Computed values

When yttrium lithium antimonide (Y<sub>2</sub>LiSb<sub>4</sub>) in P-4m2 is calculated with r2SCAN meta-GGA, the calculated energy band gap is 0.0 eV.

We ran DFT-LDA on BaCrF6 in R-3m (at 8 GPa) and found that its calculated energy band gap is 0.0 eV.

We ran r2SCAN meta-GGA on intermetallic HfPd in Cmcm and found that its calculated energy band gap is 0.0 eV.

When titanium indium nitride (Ti<sub>3</sub>InN) in Pm-3m (+4.5% uniaxial strain along [001]) is calculated with DFT (PBEsol), the calculated energy band gap is 0.0 eV.

We ran r2SCAN meta-GGA on magnesium zinc oxide (Mg<sub>4</sub>ZnO<sub>5</sub>) in R-3m (-1.6% biaxial strain in the (0001) plane) and found that its calculated energy band gap is 4.3 eV.

When intermetallic PtCo<sub>2</sub>Al in I-4m2 is calculated with PBEsol+DMFT, the calculated energy band gap is 0.0 eV.

When Cs2GeCl5I in I4mm (+0.75% biaxial strain in the (110) plane) is calculated with HISS, the calculated energy band gap is 2.6 eV.

We ran r²SCAN+D3(BJ) on cadmium zinc sulfide (CdZn<sub>4</sub>S<sub>5</sub>) in R3m and found that its calculated energy band gap is 2.1 eV. As measured, CdZn4S5 (alloy, F-43m) has a band gap of 3.25 eV (film, 190 nm, optical absorption).

When In<sub>2</sub>YSbTe<sub>6</sub> in Pm is calculated with rev-vdW-DF2, the calculated energy band gap is 0.2 eV.

When wurtzite GaAs (-1% biaxial strain in the (11-20) plane) is calculated with DFT (PBEsol), the calculated energy band gap is 0.5 eV. Experimentally, unstrained GaAs (sphalerite, F-43m) has a band gap of 1.43 eV (at Γ).

When molybdenum germanide (Mo<sub>2</sub>Ge) in P-31m is calculated with PBEsol+DMFT, the calculated energy band gap is 0.0 eV.

We ran PBEsol+D3 on Sr<sub>2</sub>Sb<sub>2</sub>O<sub>2</sub>S<sub>3</sub> in C2/m (+2.4% biaxial strain in the (001) plane) and found that its calculated energy band gap is 0.8 eV. As measured, unstrained Sr2Sb2O2S3 (P21/c) has a band gap of 2.44 eV (powder, diffuse reflectance).

We ran r²SCAN+D3(BJ) on TaTe<sub>2</sub>H in R3m and found that its calculated energy band gap is 1.5 eV.

We ran DFT-LDA on BaCaO4 in C2/m and found that its calculated energy band gap is 2.3 eV.

We ran HSE06 hybrid DFT on MgBaS<sub>2</sub>O<sub>8</sub> in R-3 (+2.4% biaxial strain in the (10-10) plane, other dimensions held) and found that its calculated energy band gap is 7.8 eV.

When sodium vanadium oxide (Na<sub>3</sub>VO<sub>8</sub>) in I-42m is calculated with DD-RSH-CAM, the calculated energy band gap is 5.9 eV.